CuNi4O5 (C2/m, no. 12) was studied in r2SCAN, where its crystallographic density Dx equals 6.87 g cm⁻³, its energy relative to competing phases equals 25 meV per atom and its E_coh per atom equals 4.73 eV atom⁻¹.
Within DD-r2SCANH with spin-orbit coupling, Li2BaSnS4 (I-42m) is found to have a theoretical Eg of 4.33 eV. In experiments on Li2BaSnS4 (I-42m), the band gap is 3.07 eV (powder).
Within r2SCAN+U, Mn7O12 (P-1, no. 2) is found to have a cell volume per atom of 10.9 A^3/atom.
Within PBE, Nb3Co4Sb4 (P-43m) is found to have a formation energy of -0.27 eV atom⁻¹.
Within r2SCAN, magnesium indate (MgIn2O4) (Imma, no. 74) is found to have a magnetic moment of 0.00 μ_B/atom.
Within r2SCAN+rVV10, Co2TiO5 (Cc) is found to have a magnetic moment of 0.00 μ_B/atom.
Within r2SCAN, LiNbO3-type LiOsO3 (R3c) is found to have a maximum altermagnetic spin splitting of 0.30 eV, a mean altermagnetic band splitting of 0.054 eV and an energy gain of the most stable altermagnetic configuration over the lowest non-altermagnetic one of 114.9 meV per magnetic atom.
anti-La2O3-type trimagnesium dinitride was studied in r2SCAN, where its formation energy equals -0.79 eV atom⁻¹. In the lab, Mg3N2 (Ia-3) shows a formation enthalpy of -110.7 kcal/mol (from heat of explosion of lead azide-metal powder mixtures, explosion calorimetry).